ZnGePAs [I212121, orthorhombic], point defect Se_P, 1 of 8 replaced by r²SCAN+SOC => computed widest gap near the Fermi level 0.655 eV, computed gap between filled and empty levels 0.000 eV
FrAg2CuSe2 [C2/m, monoclinic] by HISS => computed widest gap near the Fermi level 3.052 eV, computed gap between filled and empty levels 3.052 eV
CuAlSSe [I212121, orthorhombic], point defect Cl_S, 1 of 8 replaced by vdW-DF2 => computed widest gap near the Fermi level 1.367 eV, computed gap between filled and empty levels 0.000 eV
ordered Hg0.375Zn0.625S0.875Se0.125 [P3m1, trigonal], point defect V_Zn× (site 5 of 5), 48 atoms per supercell by optPBE-vdW (remark: doubtful: the moment doesn't fit the electron count, so bands are partly filled on this k-mesh) => computed widest gap near the Fermi level 0.617 eV, computed gap between filled and empty levels 0.000 eV
Na2PbGeSe4 [Cm, monoclinic], point defect V_Na×, 32 atoms per supercell by PBEsol+D3(BJ) => computed widest gap near the Fermi level 1.460 eV, computed gap between filled and empty levels 0.000 eV
K3NbSe2Te2 [Fmm2] by HSE06 => computed widest gap near the Fermi level 1.999 eV, computed gap between filled and empty levels 1.999 eV
Al2BiSbO8 [Cmmm, orthorhombic] by HSE06 (remark: doubtful) => computed widest gap near the Fermi level 2.108 eV
GaAl5Sb6 [Pmm2, orthorhombic], point defect Ga_Sb× (site 1 of 4), 48 atoms per supercell by LDA => computed widest gap near the Fermi level 0.657 eV, computed gap between filled and empty levels 0.000 eV
LaInO3 (lanthanum indate) [P63/mmc, hexagonal], point defect Y_La, 1 of 6 replaced by DD-r²SCANH => computed widest gap near the Fermi level 4.532 eV, computed gap between filled and empty levels 4.532 eV
Rb2Cu2TiS4 [P42/mcm], Hg substituting for Cu, 1 in 8 by r²SCAN => computed widest gap near the Fermi level 1.141 eV, computed gap between filled and empty levels 0.000 eV; vs experiment: undoped Rb2Cu2TiS4 (P42/mcm): optical gap = 2.19 eV (at an unstated temperature, from optical measurements)
CaCuF5 [C2/c, monoclinic] by Hartree-Fock (remark: not the ground state; doubtful) => computed widest gap near the Fermi level 17.40 eV
ordered Cd0.75Zn0.25S0.25Te0.75 [Amm2, orthorhombic] by sX-LDA => computed widest gap near the Fermi level 0.540 eV, computed gap between filled and empty levels 0.540 eV
Ba3OS2 [P-3m1, trigonal] by DD-r²SCANH => computed widest gap near the Fermi level 3.702 eV, computed gap between filled and empty levels 3.702 eV
Y2C3N6 [C2/m], Be substituting for C (site 2 of 2), 1 in 9 by r²SCAN (remark: doubtful) => computed widest gap near the Fermi level 1.069 eV, computed gap between filled and empty levels 0.773 eV
Ge7S2Se2Te3 [Cm, monoclinic], point defect V_Se× (site 1 of 2), 56 atoms per supercell by HSE06 => computed widest gap near the Fermi level 0.725 eV, computed gap between filled and empty levels 0.725 eV
ordered Ga0.875Al0.125P0.75As0.25 [Cmm2, orthorhombic], point defect B_Ga (site 5 of 5), 7.14% B-doped by GW (G0W0 from HSE06) => computed widest gap near the Fermi level 1.851 eV, computed gap between filled and empty levels 1.851 eV
Cd4Hg2SeTe5 [P3m1, trigonal], point defect As_Te (site 5 of 5), 1 of 15 replaced by HSE06 (remark: doubtful: the run may have ended in a false, metastable or unconverged electronic or spin state) => computed widest gap near the Fermi level 0.559 eV
Cu2CdSiSe4 [Pmn21, orthorhombic], point defect Na_Cd, 1 of 4 replaced by HSE06 => computed widest gap near the Fermi level 1.729 eV, computed gap between filled and empty levels 0.000 eV
HgTl2SnI4 [C2/m, monoclinic], point defect He_i×, 24 atoms per supercell by DD-r²SCANH => computed widest gap near the Fermi level 2.510 eV, computed gap between filled and empty levels 2.510 eV
LuSi2TaO8 [I-4m2, tetragonal] by PBEsol => computed widest gap near the Fermi level 3.558 eV, computed gap between filled and empty levels 3.558 eV
YSc2Al3N6 [P-3m1, trigonal], point defect Al_Y×, 48 atoms per supercell by PBE0 => computed widest gap near the Fermi level 1.987 eV, computed gap between filled and empty levels 1.987 eV
KGaCr2O8 [C2/m, monoclinic] by rMS-RPBEl => computed widest gap near the Fermi level 2.496 eV, computed gap between filled and empty levels 2.496 eV
K2Cu3Se4O12 [P-1, triclinic] by HISS (remark: doubtful) => computed widest gap near the Fermi level 4.230 eV
Mg2Cd2ZnS5 [Imm2], As substituting for S (site 5 of 5), 1 in 15 by HSE06 => computed widest gap near the Fermi level 1.292 eV, computed gap between filled and empty levels 1.018 eV, net spin moment of the cell 1 μB, largest spin moment on one atom 0.389 μB